formula, space group, case, method, calculated E_gap [eV], experimental value
CoCu4, -, "(0001)-oriented film, approximately 10 Å thick, {111} in cubic notation, with ruthenium replacing the outermost copper", r2SCAN, 0.00, -
Fr5HF4, I4/m, -, r2SCAN, 3.22, -
Sc2S3, P-3m1, "free-standing 2D crystal, number of layers: 2", GW (G₀W₀@r2SCAN), 3.51, "bulk Sc2S3 (Fddd): band gap 2.53 eV (powder, diffuse reflection spectroscopy)"
InBP2(11-20) surface, R3m, 3.6-Å-thick slab, PBEsol, 1.03, -
Ti2Co(100) surface, I4/mmm, 11.8-Å-thick slab, BEEF-vdW, 0.00, "bulk Ti2Co (Fd-3m): band gap 0 eV (a metal, no gap)"
SrTl3, Pm-3m, -, LDA, 0.00, -
Y3Se2, R-3m, -, r2SCAN-L, 0.00, -
Y4CS3, I4/mmm, "(100) surface, 5.4 Å film", PBEsol, 0.00, -
Sc2HfPd3Ge3(010) surface, Amm2, 17.4-Å-thick slab, vdW-DF3-opt2, 0.00, -
ZrCd3(111) surface, Pm-3m, 10.0-Å-thick slab, TM, 0.00, -
Y3RhPd2In2Sn(010) surface, Amm2, 13.2-Å-thick slab, r2SCAN, 0.00, -
ordered PdIn0.5Al0.5, -, "(110)-oriented film, approximately 9 Å thick", HSE06, 0.00, -
Zn2Al2InMnS8, C2/m, -, OFR2, 0.00, -
Ag2AlBO4(100) surface, I-4, 7.2-Å-thick slab, HSE12s, 2.55, -
Hf5Cr3Zn4N4, Cm, -, PBEsol+DMFT, 0.00, -
Mo3TeSSe4, Cm, -, HSE06+D3(BJ), 1.36, -